Computed values

[r2SCAN] C1 Hf3 N1 P1 (#164): volume = 14 Å³/atom
[r2SCAN] H6 Li3 Tc1 (#58): volume = 7 Å³/atom
[r2SCAN] Al5 Pd2 (#15): volume = 16 Å³/atom
[r2SCAN+rVV10] Fr1 Np1 Se3 (#221): volume = 33 Å³/atom
[r2SCAN] Ag2 F8 Ga1 Pb1 (#10): volume = 14 Å³/atom
[r2SCAN] As3 Rh6 Sb1 Sr1 (#187): volume = 17 Å³/atom
[r2SCAN+rVV10] Br6 Cu2 Pb1 Tl2 (#12): volume = 32 Å³/atom
[r2SCAN+rVV10] TeF4 (tellurium tetrafluoride) (#15): volume = 16 Å³/atom; vs experiment: TeF4 (P212121): volume 16.07 Å³/atom (diffraction)
[r2SCAN] Mg1 Pu1 Rh1 Ru1 (#216): volume = 17 Å³/atom
[r2SCAN+U] Ca2 O6 V1 W1 (#87): volume = 12 Å³/atom
[r2SCAN] V5WRu4 (P4/mmm): volume = 14 Å³/atom
[r2SCAN] B2 Ni5 Sr1 (#71): volume = 12 Å³/atom
[r2SCAN] C1 Ca1 Mn2 Si2 (#123): volume = 14 Å³/atom
[r2SCAN] La2Zn3Al5 (Ibam): volume = 20 Å³/atom
[r2SCAN] Pd4Au2Zn3 (C2/m): volume = 15 Å³/atom
[r2SCAN+rVV10] AgSb2Te4 (R-3m): volume = 30 Å³/atom